We ran PBEsol on InBi$_2$FeO$_6$ (R3) and found that its crystal density is 8.508 g cm⁻³, its mean nearest-neighbour distance is 2.092 angstrom, its a is 5.709 angstrom, its cell length c is 14.20 angstrom and its average nearest-neighbor distance at the 6-coordinate In site is 2.183 angstrom.
When 2H-copper gallium oxide (P6$_3$/mmc) (ε$_{biax}$ = -1% in the (0001) plane) is calculated with r²SCAN, the cell volume per atom is 10.7 A^3/atom. Experimentally, unstrained CuGaO2 (R-3m) has a volume of 11.32 Å³/atom (diffraction).
We ran rVV10 on MgAg$_2$In (Fm$\bar{3}$m) and found that its density of states within about 0.2 eV of the Fermi energy is 0.216 states/eV per atom and its average band velocity magnitude at E$_F$ is 13.97 10⁵ m/s.
We ran PBE on Si$_2$CGe (R3m) ((0001) in-plane biaxial strain of +4.5%, no out-of-plane cell relaxation) and found that its density of states within about 0.2 eV of the Fermi energy is 0.069 states/eV per atom, its strain energy is 42.48 meV per atom and its average in-plane stress (tensile positive) is 8.825 GPa.
We ran PBEsol on BaZrO$_3$ (barium zirconate) (I4/mcm) (remark: doubtful) and found that its directionally averaged hole effective mass (harmonic mean) is 3.342 m_e.
We ran HSE06 on Y$_3$ScIn$_2$N$_6$ (Pmmm) and found that its computed direct band gap is 1.383 eV.
When B$_2$NP (P3m1) is calculated with MACE-MPA-0 (machine-learned potential), the Hill shear modulus is 91.64 GPa, the polycrystalline Young's modulus (Hill) is 236.4 GPa, the c$_{11}$ is 278.7 GPa, the c$_{12}$ is 108.8 GPa, the c$_{13}$ is 120.5 GPa and the c$_{33}$ is 484.3 GPa.
When Sn$_2$GeSiO$_8$ (R3m) is calculated with PBE, the a is 5.872 angstrom, the cell length c is 28.87 angstrom, the crystal density is 2.694 g cm⁻³ and the mean nearest-neighbour distance is 1.718 angstrom.
When wurtzite zinc selenide (P6$_3$mc) (ε$_{biax}$ = -1% in the (0001) plane) is calculated with LDA, the computed electronic band gap is 0.94 eV. In the lab, unstrained ZnSe (wurtzite, P63mc) shows a band gap of 2.8 eV (300 K, direct).
We ran LAK on RuNiAl$_2$ (P4/mmm) (ε$_{biax}$ = +1.6% in the (001) plane) and found that its cell volume per atom is 13.2 A^3/atom.
When a freestanding sheet of SbVSe$_4$ is calculated with HSE06 (remark: not the ground state; doubtful: this k-mesh is coarse for a metal), the E$_{vac}$ − E$_F$ is 6.01 eV.
When CO$_2$ (carbon dioxide) (C2) ((001) in-plane biaxial strain of -4.5%, no out-of-plane cell relaxation) is calculated with HSE06@PBE, the computed direct band gap is 10.36 eV.